Computed values

LAK run on YInGa2O6 in P-3m1, (0001) plane strained biaxially by -3% finished: hole effective mass (harmonic mean over directions) = 2.071 mₑ
PBE run on La2Cl3Br3 in Pm, +5.4% shear strain between [010] and [001] finished: hole effective mass (harmonic mean over directions) = 0.996 mₑ, strain energy Es = 5.767 meV/atom, shear stress = 1.141 GPa
optB88-vdW run on ScPbAsI2 in P-6m2 finished: hole effective mass (harmonic mean over directions) = 0.785 mₑ
optB86b-vdW run on germanium(IV) selenide (GeSe2) in P42/nmc (remark: doubtful: it includes the strain energy of another functional's geometry) finished: formation energy per atom = -0.20 eV/atom [expt.: GeSe2 (P21/c): formation enthalpy -102 kJ/mol (by combustion calorimetry in fluorine)]
PET-OMat-S (machine-learned potential) run on In3ScAl2N6 in P31m finished: average volume per atom = 13.9 A^3/atom
PBE run on Sn2GeSeTe2 in P-3m1, ε_biax = +1.6% in the (0001) plane, all other strains zero (remark: doubtful) finished: strain energy Es = 4.034 meV/atom
PBE run on InAlS3 in R32 finished: c13 = 49.28 GPa, c33 = 135.3 GPa, c44 = 28.32 GPa, νH = 0.321, isotropic aggregate VP = 5.704 km s⁻¹, polycrystalline transverse sound velocity = 2.926 km s⁻¹
PBE run on LiPdGa2 in Fm-3m (remark: without LO-TO splitting) finished: highest Γ-point phonon frequency = 335 cm⁻¹
PBE run on YLuAl2O6 in P-3m1 finished: average volume per atom = 11.7 A^3/atom
HSE03 run on ordered In0.75Ga0.25S, freestanding sheet, +1% in-plane biaxial strain (remark: doubtful) finished: CBM depth below vacuum = 4.26 eV
PBE run on Er2Nd5Mn8Si10 in Cmmm finished: a-axis length = 6.856 angstrom, length of lattice vector b = 31.69 angstrom, unit-cell parameter c = 4.165 angstrom
Tersoff (force field) run on 2H-carborundum finished: Hill shear modulus = 183.0 GPa, VRH-averaged elastic modulus E = 431.7 GPa, ΔE (vs. R3m phase) = 0.00 meV/atom, νH = 0.179, Vickers hardness (empirical model) = 27.64 GPa, isotropic aggregate VP = 12.07 km s⁻¹ [expt.: SiC (alpha, P63mc): Poisson's ratio 0.142 (ceramic, 298 K, sintered, >98 wt% SiC, bulk density 3.14-3.18 g/cm3); SiC (phase not stated): shear modulus 181 GPa (sublimed, 3.157 g/cm3), Young's modulus 410 GPa (ceramic, sintered), longitudinal speed of sound 12200 m/s (ceramic, density 3.1 g/cm3, acoustic microscopy pulse echo); SiC (α, P63mc): Vickers hardness 2400 kgf/mm², or 23.54 GPa (pressureless-sintered dense commercial ceramic)]
PBE+D3 run on LuNaSSe in I41md, +1.5% uniaxial deformation along [110] finished: average electron effective mass = 0.36 mₑ
PBE run on HfSi2CGe2 in P3m1 finished: density of states within about 0.2 eV of the Fermi energy = 0.398 states/eV per atom
PBE+U run on LiAg2FeF6 in P21/c finished: formation energy per atom = -2.20 eV/atom
r²SCAN+D3(BJ) run on yttrium indate (YInO3) in R32 finished: average volume per atom = 13.6 A^3/atom [expt.: YInO3 (P63cm): volume 13.86 Å³/atom (diffraction)]
r²SCAN+D4 run on Sb2AlP2As in P3m1 finished: formation energy per atom = -0.04 eV/atom
PBEsol+D3(BJ) run on B3P2As in Imm2 finished: hole effective mass (harmonic mean over directions) = 0.275 mₑ
PBEsol run on Ca2ZnN2 in I4/mmm, +2.4% biaxial strain in the (001) plane (remark: without LO-TO splitting) finished: highest Γ-point phonon frequency = 690 cm⁻¹
MACE-MPA-0 (machine-learned potential) run on TaNbIr2 in P4/mmm, -0.8% biaxial strain in the (001) plane finished: average volume per atom = 16.0 A^3/atom
PBEsol run on W3Mo3B2P2 in Amm2, +1% biaxial strain in the (001) plane finished: a-axis length = 3.102 angstrom, length of lattice vector b = 9.858 angstrom, unit-cell parameter c = 8.374 angstrom, crystal density = 11.97 g/cc, average nearest-neighbour interatomic distance = 2.250 angstrom, min. W–1NN distance = 2.310 angstrom
AM05 run on InGaAlAs3 in P3m1 (remark: doubtful: the gap is so narrow that the bands may be inverted) finished: average electron effective mass = 0.03 mₑ
PET-MAD-S 1.6 (machine-learned potential) run on NbW2Ga6 in C222 finished: average volume per atom = 15.5 A^3/atom
PET-OMat-S (machine-learned potential) run on YSc3AlN5 in Cm finished: average volume per atom = 11.7 A^3/atom
PBE run on Mo2Fe21C6 in Fm-3m finished: formation energy per atom = 0.01 eV/atom
PBE run on AlSc2N3 in P-3m1 finished: crystal density = 4.194 g/cc, average nearest-neighbour interatomic distance = 2.173 angstrom, a-axis length = 3.103 angstrom, unit-cell parameter c = 7.545 angstrom, Al-site bond length averaged over the 6 nearest neighbours = 2.121 angstrom
PBE+D3(BJ) run on TaF5 in I4/m (remark: without LO-TO splitting) finished: highest Γ-point phonon frequency = 696 cm⁻¹
LDA run on Hf2PtCu in P4/mmm (remark: doubtful) finished: density of states within about 0.2 eV of the Fermi energy = 0.764 states/eV per atom
PET-MAD-S 1.6 (machine-learned potential) run on Hg3SeTe2 in Imm2, in the unit cell of Cd3SeTe2 (remark: without LO-TO splitting) finished: highest Γ-point phonon frequency = 164 cm⁻¹
HSE06@PBE run on Ag6BiSbSe6 in R3 finished: calculated VBM–CBM gap = 1.40 eV
PBE+D3 run on BiSbTe3, freestanding sheet, +3% in-plane biaxial strain finished: valence band maximum below the vacuum level = 5.41 eV
PBE+D4 run on rock-salt InN in Fm-3m finished: incompressibility = 168 GPa [expt.: bulk modulus 170 GPa (rocksalt)]